Calculated properties

- PdNiRh4La2B2 (I4/mmm): SevenNet-l3i5 (machine-learned potential) volume per atom 16 A^3/atom
- Pd2La2GeAs (P-6m2), at 1 GPa: HSE volume per atom 22 A^3/atom
- Mg3Zn3S2Se4 (Cm): r²SCAN volume per atom 23 A^3/atom
- wurtzite BeTe, +2.4% biaxial strain in the (0001) plane: PET-MAD-S 1.6 (machine-learned potential) volume per atom 24 A^3/atom
- Sr2SI2 (R-3m): vdW-DF3-opt2 volume per atom 36 A^3/atom
- Be2Ge2P3Sb (C2): r²SCAN volume per atom 19 A^3/atom
- LaBaN (P4/nmm): HSE volume per atom 33 A^3/atom
- NiPtCo4 (P6/mmm), at 9 GPa: r2SCAN+rVV10 volume per atom 11 A^3/atom
- NiGe (P4/nmm): SevenNet-l3i5 (machine-learned potential) volume per atom 13 A^3/atom [experimental value: NiGe (Pnma): volume = 13.40 Å³/atom (diffraction)]
- Ni2SrSi2 (I4/mmm), -3.6% biaxial strain in the (001) plane: MACE-MPA-0 (machine-learned potential) volume per atom 17 A^3/atom
- YSrO4 (Cm): MACE-MPA-0 (machine-learned potential) volume per atom 15 A^3/atom
- NaLiRaSnSe4 (I-4): mBEEF volume per atom 30 A^3/atom
- PtTaS3Se (P3m1): DFT-LDA volume per atom 19 A^3/atom
- ScRbF2Cl2 (P4/mmm): PET-MAD-S 1.6 (machine-learned potential) volume per atom 23 A^3/atom
- Zn2OS (I-42d), -3.6% biaxial strain in the (100) plane: GGA-PBEsol volume per atom 15 A^3/atom
- AlGa2In3P6 (Pmm2): r²SCAN volume per atom 23 A^3/atom
- Zn6ZrMg (P4/mmm): PET-OMat-S (machine-learned potential) volume per atom 17 A^3/atom
- PtW (P4/nmm): HSEsol volume per atom 15 A^3/atom
- hcp Rh (P63/mmc), at 12 GPa: r²SCAN volume per atom 13 A^3/atom [experimental value: Rh (Fm-3m) at ambient pressure: volume = 13.75 Å³/atom (diffraction)]
- Ca6Se3S2 (C2/m): HSE volume per atom 27 A^3/atom
- ZnPt3 (Cmmm): HSEsol+SOC volume per atom 14 A^3/atom [experimental value: ZnPt3 (Pm-3m): volume = 14.75 Å³/atom (diffraction)]
- NbRhPb (F-43m): GGA-PBEsol volume per atom 20 A^3/atom
- Ga4AlN4P (Cm): PET-OMat-S (machine-learned potential) volume per atom 13 A^3/atom
- Pt (Fm-3m): SCAN volume per atom 15 A^3/atom [experimental value: volume = 15.09 Å³/atom (diffraction)]
- P4Te3 (R-3m): HSEsol volume per atom 22 A^3/atom
- GaPd2Sc (P4/mmm): PET-OMAD-S (machine-learned potential) volume per atom 16 A^3/atom [experimental value: GaPd2Sc (Fm-3m): volume = 15.97 Å³/atom (diffraction)]
- SnO2 (P3221): r2SCAN+D3(BJ)-ATM volume per atom 16 A^3/atom [experimental value: SnO2 (P42/mnm): volume = 11.92 Å³/atom (diffraction)]
- Rh2TaMg (Fm-3m): DFT-LDA volume per atom 15 A^3/atom
- CuSr2O4 (I4/mmm), at 4 GPa: HSE volume per atom 13 A^3/atom
- IrCu3Al8 (P422): OFR2 volume per atom 15 A^3/atom
- IrTi5 (P4/mmm): r²SCAN volume per atom 16 A^3/atom
- Ru3Zr5 (P4/mmm): DFT-LDA volume per atom 18 A^3/atom